Calculated properties

trigonal IrNaS2(11-20) surface (P-3m1), 9.1 Å film
functional: HISS
remark: doubtful: it includes the strain energy of another functional's geometry
surface formation energy: 1.36 J m⁻²

Mn2Pd3Au6 (C2/m), (001) surface, 9.8 Å film
functional: LDA
magnetization M: 0.83 μB per atom

TiWN (I41md), (110) surface, 6.0 Å film
functional: LDA
density of states within about 0.2 eV of the Fermi energy: 0.863 states/eV per atom

orthorhombic HRhS2 (Pmn21)
functional: rVV10
orientationally averaged effective hole mass (harmonic average): 0.925 m_e
Voigt–Reuss–Hill shear modulus: 28.81 GPa
E_VRH: 71.34 GPa
VRH Poisson's ratio: 0.238

tetragonal MoTa3 (I4/mmm), neutral v_Ta (site 2 of 3), 32-atom cell, Mo-rich
functional: HSE06
remark: doubtful: it includes the strain energy of another functional's geometry
defect formation energy: 4.08 eV

Cs2CdNiF6 (Fm-3m), Zn substituting for Cd, 1 in 4
functional: PBEsol
remark: not the ground state
a-axis lattice constant: 8.535 Å
mean dopant-site bond length (CN = 6): 2.117 Å
relative change in volume per atom: -1.861 %

trigonal Al6NiRh3 (P3m1), neutral v_Rh (site 2 of 3), 30-atom cell
functional: PBEsol
density of states within about 0.4 eV of the Fermi energy: 0.450 states/eV per atom

rhombohedral ZrHf2S3Se3 (R3), vanadium incorporated on the Zr sublattice, 1 in 4
functional: HSE06
remark: doubtful: it includes the strain energy of another functional's geometry
substitutional energy: 2.49 eV

monoclinic Mo2S3 (molybdenum sesquisulfide) (P21/m)
functional: LAK
density of states within about 0.4 eV of the Fermi energy: 0.362 states/eV per atom

tetragonal Al5Ni4Ru (P4/mmm)
functional: LDA
density of states within about 0.2 eV of the Fermi energy: 0.460 states/eV per atom

tetragonal AlRh4La2Ge3 (P-4m2), neutral v_Rh (site 1 of 3), 30-atom cell
functional: HSE06
density of states within about 0.4 eV of the Fermi energy: 0.478 states/eV per atom

trigonal Zn2Au2Ba3P4 (P-3m1), neutral v_Au, 33-atom cell, from the pure elements
functional: PBEsol
defect formation energy: 0.96 eV

hexagonal Bi2GaZr3Hf3 (P-62m)
functional: PET-MAD-S 1.6 (machine-learned potential)
Voigt–Reuss–Hill shear modulus: 50.49 GPa
E_VRH: 129.9 GPa
stiffness matrix element C11: 170.7 GPa
stiffness matrix element C12: 71.79 GPa
stiffness matrix element C13: 72.53 GPa
stiffness matrix element C33: 140.0 GPa

rhombohedral AlInAg6 (R-3), Pb_In, 1 in 4
functional: LDA
density of states within about 0.4 eV of the Fermi energy: 0.276 states/eV per atom

orthorhombic NaAuO2 (sodium aurate) (Cmcm), (100)-oriented surface, 3.6 Å film
functional: LDA
electron affinity: 3.68 eV

monoclinic HfGeO4 (hafnium germanate) (P21/c)
functional: PBEsol
mean atomic volume: 10.8 Å³/atom
observed: HfGeO4 (I41/a): volume 10.34 Å³/atom (diffraction)